tetragonal Rh4TiCd3 in P4/mmm, tetragonal
functional: PBEsol
cell volume per atom: 15.5 A^3/atom

cubic CaBrF in F-43m, cubic
functional: r2SCAN+D3(BJ)-ATM
cell volume per atom: 22.1 A^3/atom

tetragonal Al3Ta in P4/mmm, tetragonal
functional: LDA
cell volume per atom: 16.0 A^3/atom
experiment: Al3Ta (I4/mmm): volume = 15.75 Å³/atom (293 K, diffraction)

monoclinic Nb2SrO6 in C2/m, monoclinic
functional: PBEsol
cell volume per atom: 14.6 A^3/atom
experiment: Nb2SrO6 (P21/c): volume = 13.18 Å³/atom (diffraction)

tetragonal Al2PdRu in P4/mmm, tetragonal
functional: LDA
cell volume per atom: 13.1 A^3/atom

rhombohedral ZnHg3MgTe5 in R3m, rhombohedral
functional: PBE0
cell volume per atom: 33.7 A^3/atom

monoclinic AlGaIn2Te4 in C2, monoclinic
functional: PBEsol
cell volume per atom: 31.7 A^3/atom

fluorite-type CoSi2, (111) plane strained biaxially by -1%
functional: CHGNet 0.3.0 (machine-learned potential)
cell volume per atom: 12.8 A^3/atom
experiment: unstrained CoSi2 (Fm-3m): volume = 12.87 Å³/atom (diffraction)

orthorhombic RuVO4 in Cmmm, orthorhombic
functional: AM05
cell volume per atom: 9.9 A^3/atom

monoclinic FeC2N2S2 in C2/m, monoclinic, +1.5% uniaxial deformation along [100]
functional: rVV10
remark: not the ground state
cell volume per atom: 16.7 A^3/atom
experiment: unstrained FeC2N2S2 (C2/m): volume = 16.92 Å³/atom (10 K, diffraction)

rhombohedral AgCa2LiF6 in R3, rhombohedral
functional: PET-MAD-S 1.6 (machine-learned potential)
cell volume per atom: 14.1 A^3/atom

Ca2YS3 in P-3m1
functional: LDA
cell volume per atom: 20.9 A^3/atom

MgIn2GeN4 in I-4
functional: r²SCAN
cell volume per atom: 13.5 A^3/atom

tetragonal Ni2ZrMg in P4/mmm, tetragonal
functional: SevenNet-l3i5 (machine-learned potential)
cell volume per atom: 15.9 A^3/atom

Zr2TiCu2In3 in Amm2
functional: HSE06
cell volume per atom: 18.9 A^3/atom

ilmenite SnCdO3 in R-3, rhombohedral, (10-10) plane strained biaxially by +1.2%
functional: PET-MAD-S 1.6 (machine-learned potential)
cell volume per atom: 13.2 A^3/atom